First-principles data

## Mg₃Nb₆O₁₁ (space group P-3m1), -2.25% equibiaxial strain in (0001)
MACE-MPA-0 (machine-learned potential) results
V/N: 12 Å³ per atom
measured: unstrained Mg3Nb6O11 (P-3m1): volume 11.80 Å³/atom (diffraction)

## CaAg₂Se₄ (space group I4₁/a), at a pressure of 3 GPa
PET-MAD-S 1.6 (machine-learned potential) results
remark: doubtful: it relaxed to a cell whose proportions differ from the given one's by over 8%
V/N: 24 Å³ per atom

## zinc silicon phosphide (space group Aem2)
DFT-r2SCAN results
V/N: 19 Å³ per atom

## CSi₃ (space group P3m1)
PET-OMat-S (machine-learned potential) results
V/N: 15 Å³ per atom